Computed values

When Mo6Sr8O21 (No. 1) is calculated with DFT-r2SCAN, the heat of formation is -2.64 eV per atom.
When Rh8Fe5Si3 (No. 221) is calculated with DFT-r2SCAN (remark: the magnetic order is undecided), the maximum local magnetic moment is 3.35 μB, the μ_0M is 1.19 T and the magnitude of the spin polarization at the Fermi level is 54 %.
We ran DFT-r2SCAN on ScRhCu2 (P42/mmc) and found that its heat of formation is -0.39 eV per atom.
When IrBiYO5 (No. 14) is calculated with r2SCAN+rVV10, the volume per atom is 12.1 Å³/atom.
We ran DFT-r2SCAN on GaTi4N3 (P63/mmc) and found that its mass per unit volume is 5.64 g/cc, its formation energy with respect to competing phases is -19 meV atom⁻¹, its atomisation energy per atom is 6.15 eV per atom and its D(E_F) is 0.17 per eV per atom.
When Nb5Os3K8O24 (No. 221) is calculated with DFT-r2SCAN (remark: the magnetic order is undecided), the maximum local magnetic moment is 1.14 μB, the μ_0M is 0.06 T and the E(lowest non-FM order) − E(FM) is -126 meV per magnetic atom.
Experimentally, MgAl2O4 (Fd-3m) has a volume of 9.42 Å³/atom (diffraction). We ran DFT-r2SCAN on magnesium aluminate (No. 20) and found that its volume per atom is 12.3 Å³/atom.
When MgSb2S4 (No. 227) is calculated with DFT-r2SCAN, the volume per atom is 24.8 Å³/atom.